tetragonal ZnIn2Se4 (I-4, tetragonal), (110) surface plane by DFT (r2SCAN) (remark: may be polar) => surface energy σ 0.55 J/m2
tetragonal MgIn2O4 (P4_122, tetragonal) by DFT (r2SCAN) => theoretical density 6.04 g/cc, decomposition energy ΔEd (compound minus competing phases) 27 meV per atom, cohesive energy (E_coh) 4.69 eV atom⁻¹
tetragonal CuIn3Sb2Te2 (P-4m2, tetragonal) by r2SCANh => magnetic moment 0.00 Bohr magnetons per atom
Sr3InCrO6 (R-3c), face: (0 1 2) by DFT (r2SCAN) => surface energy γ of the (012) face with its energetically favored termination 1.06 J/m2
tetragonal Ti3PdO (I4/mcm, tetragonal) by DFT (r2SCAN) => formation energy per atom -1.42 eV atom⁻¹
monoclinic As2TeSe2 (C2/m, monoclinic) by r2SCAN+rVV10 => theoretical density 5.55 g/cc, decomposition energy ΔEd (compound minus competing phases) 2 meV per atom, cohesive energy (E_coh) 2.90 eV atom⁻¹
delafossite CuRhO2 (R-3m) by DD-RSH-CAM with spin-orbit coupling => calculated band gap 2.61 eV [expt.: band gap = 1.9 eV (3-layer polytype, powder, absorption edge in diffuse reflectance)]
tetragonal InPS4 (I-4, tetragonal), (301) surface plane by r2SCAN+rVV10 => surface energy σ 0.51 J/m2
rhombohedral MgZr2 (R-3m, rhombohedral), (0001) surface plane by r2SCAN+rVV10 => surface energy σ 1.39 J/m2
monoclinic AgMg15Si8O32 (C2/m, monoclinic) by r2SCAN0 => formation energy per atom -2.95 eV atom⁻¹
rhombohedral Li7Mg6 (R-3m, rhombohedral), (10-113) surface plane by DFT (r2SCAN) (remark: on (1 0 −1 13), next to Li and Mg) => energy of dissociatively adsorbed H2 with adjacent fragments, using the r²SCAN functional -0.76 eV
monoclinic BaAu2Zn3 (C2/m, monoclinic), (201) surface plane by DFT (r2SCAN) => electron work function 2.77 eV
monoclinic FeAlO(PO4) (P2_1/c, monoclinic), neutral O vacancy defect (VO) by r2SCAN+U => change in net spin moment caused by a single vacancy 0.00 μ_B
triclinic Ca2V2O7 (P-1, triclinic), neutral O vacancy defect (Va_O) by DFT (r2SCAN) => change in net spin moment caused by a single vacancy 2 μ_B
Zr5Pb3 (P63/mcm) by DFT (r2SCAN) => K0 105 GPa
monoclinic K2LiNbO4 (P2_1/c, monoclinic), (001) surface plane by DFT (r2SCAN) (remark: on (001), next to Nb and O) => energy of dissociatively adsorbed H2 with adjacent fragments, using the r²SCAN functional 1.01 eV